| Crystal | Symmetry | Case | Functional | Remark | Result | measured |
|---|---|---|---|---|---|---|
| vanadium carbide (V3C) | No. 59 | neutral C_i defect, 32 atoms per supercell | HSE | - | DOS near EF (about ±0.4 eV) 0.379 states/eV per atom | - |
| copper indium hafnium oxide (CuInHfO4) | No. 26 | Zr_Hf defect, on 1 of 4 sublattice sites | r²SCAN | - | DOS near EF (about ±0.4 eV) 0.193 states/eV per atom | - |
| NbPd12Sn3 intermetallic | No. 123 | Sb_Sn defect (site 2 of 2), on 1 of 6 sublattice sites | r²SCAN+SOC | - | DOS near EF (about ±0.4 eV) 0.394 states/eV per atom | - |
| MnFe4Co2 | Fmm2 | Ga substituting for Co (site 2 of 2), 12.5% Ga | r²SCAN | - | DOS near EF (about ±0.4 eV) 0.595 states/eV per atom; spin polarization ratio near the Fermi energy -46.31 %; net spin magnetic moment per cell 69.98 μ_B; highest spin moment of any atom 3.519 μ_B | - |
| Sc2CrMnCSi2 | No. 8 | - | r²SCAN | doubtful | DOS near EF (about ±0.4 eV) 0.408 states/eV per atom; spin polarization ratio near the Fermi energy -6.66 %; highest spin moment of any atom 2.193 μ_B | - |
| rock-salt chromium mononitride | No. 225 | - | HSE | not the ground state | DOS near EF (about ±0.4 eV) 0.043 states/eV per atom; spin polarization ratio near the Fermi energy 84.38 %; highest spin moment of any atom 2.680 μ_B | ordered moment 2.4 μB (for Cr, in the orthorhombic phase below the Néel point, by neutron diffraction) |
| Mg2AuGa2 intermetallic | No. 12 | - | GGA-PBEsol | - | DOS near EF (about ±0.4 eV) 0.299 states/eV per atom | - |
| Pt4Cu2Al9 intermetallic | No. 2 | Ag_Cu defect, on 1 of 4 sublattice sites | r²SCAN | - | DOS near EF (about ±0.4 eV) 0.202 states/eV per atom | - |
| calcium rhodium indium antimonide (Ca2Rh4InSb3) | No. 115 | - | BEEF-vdW | - | DOS near EF (about ±0.4 eV) 0.594 states/eV per atom | - |
| Zr2Ag | I4/mmm | Pb substituting for Ag, 1 in 9 | optB88-vdW | - | DOS near EF (about ±0.4 eV) 0.838 states/eV per atom | - |
| Mg2HfPt3 intermetallic | No. 164 | neutral Pt_Hf defect, 36 atoms per supercell | r²SCAN-L | - | DOS near EF (about ±0.4 eV) 0.440 states/eV per atom | - |
| calcium aluminum oxide (Ca2AlO4) | No. 139 | neutral V_Al defect, 35 atoms per supercell | LDA | - | DOS near EF (about ±0.4 eV) 0.654 states/eV per atom | - |
| bismuth arsenide (Bi4As3) | No. 166 | neutral As_i defect, 28 atoms per supercell | HISS | - | DOS near EF (about ±0.4 eV) 0.436 states/eV per atom | - |
| hafnium silicide (Hf5Si4) | No. 193 | As_Si defect (8-fold site), 6.25% As substitution | rev-vdW-DF2 | - | DOS near EF (about ±0.4 eV) 0.406 states/eV per atom | - |
| RuIrCu2Al8 intermetallic | No. 89 | Co_Cu defect (next to 8 Al and 2 Ru), on 1 of 8 sublattice sites | HSE | - | DOS near EF (about ±0.4 eV) 0.310 states/eV per atom | - |
| LaNbPO | No. 129 | - | GGA-PBEsol | - | DOS near EF (about ±0.4 eV) 0.387 states/eV per atom | - |
| Nb11W5 | Pm-3m | neutral C interstitial, 32-atom cell | GGA-PBEsol | - | DOS near EF (about ±0.4 eV) 0.849 states/eV per atom | - |
| zirconium germanide (Zr5Ge3) | No. 193 | Ti_Zr defect (15-fold site), on 1 of 20 sublattice sites | r²SCAN+D3(BJ)-ATM+SOC | - | DOS near EF (about ±0.4 eV) 0.517 states/eV per atom | - |
| lanthanum palladium germanide (LaPd2Ge) | No. 62 | - | GGA-PBEsol | - | DOS near EF (about ±0.4 eV) 0.421 states/eV per atom | - |
| scandium cobalt phosphide (ScCoP) | No. 157 | neutral Co_Sc defect, 27 atoms per supercell | GGA-PBEsol | - | DOS near EF (about ±0.4 eV) 0.673 states/eV per atom; spin polarization ratio near the Fermi energy -1.62 %; net spin magnetic moment per cell 1.506 μ_B; highest spin moment of any atom 0.735 μ_B | - |
| Ge2Si5C | No. 156 | - | r²SCAN | - | DOS near EF (about ±0.4 eV) 0.071 states/eV per atom | - |
| MoNi6Al intermetallic | No. 123 | neutral V_Mo defect, 32 atoms per supercell | BEEF-vdW | - | DOS near EF (about ±0.4 eV) 0.784 states/eV per atom | - |
| silver tin antimonide (Ag2SnSb) | No. 11 | neutral H_i defect, 32 atoms per supercell | r²SCAN-L | - | DOS near EF (about ±0.4 eV) 0.362 states/eV per atom | - |
| calcium niobium oxide (Ca2Nb3O8) | No. 12 | Sb_Nb defect (site 2 of 2), on 1 of 6 sublattice sites | HSE | doubtful: the average over energy may be far from the value at the Fermi level itself, and can even change the other way | DOS near EF (about ±0.4 eV) 0.067 states/eV per atom | - |
| HfCu8In3 intermetallic | No. 156 | neutral Hf_Cu defect (site 4 of 4), 36 atoms per supercell | GGA-PBEsol | - | DOS near EF (about ±0.4 eV) 0.399 states/eV per atom | - |
| europium magnesium antimonide (EuMg2Sb2) | No. 164 | As_Sb defect, 8.33% As substitution | GGA-PBEsol | - | DOS near EF (about ±0.4 eV) 1.417 states/eV per atom; spin polarization ratio near the Fermi energy 96.99 %; net spin magnetic moment per cell 42 μ_B; highest spin moment of any atom 6.875 μ_B | - |
| inverse trirutile WV2O6 | - | Ta_W defect, on 1 of 4 sublattice sites | OFR2 | - | DOS near EF (about ±0.4 eV) 0.388 states/eV per atom; spin polarization ratio near the Fermi energy 92.88 %; net spin magnetic moment per cell 15 μ_B; highest spin moment of any atom 1.736 μ_B | - |
| Ba3Ga5 intermetallic | No. 194 | - | rMS-RPBEl | - | DOS near EF (about ±0.4 eV) 0.438 states/eV per atom | - |
| calcium magnesium palladium arsenide (Ca2MgPd3As4) | No. 115 | - | HSE | - | DOS near EF (about ±0.4 eV) 0.302 states/eV per atom | - |
| Sr3Mn2FeO9 | P3m1 | Sc substituting for Sr (site 2 of 3), 1 in 9 | HSE | - | DOS near EF (about ±0.4 eV) 0.084 states/eV per atom; spin polarization ratio near the Fermi energy 91.21 %; net spin magnetic moment per cell 13 μ_B; highest spin moment of any atom 3.686 μ_B | - |
| Zr3Ta5C8 | Cm | neutral Ta vacancy (site 2 of 5), 48-atom cell | r²SCAN+D3(BJ)-ATM+SOC | - | DOS near EF (about ±0.4 eV) 0.236 states/eV per atom | - |
| strontium platinum silicide (SrPt2Si) | No. 153 | Ca_Sr defect, on 1 of 9 sublattice sites | mBEEF | - | DOS near EF (about ±0.4 eV) 0.361 states/eV per atom | - |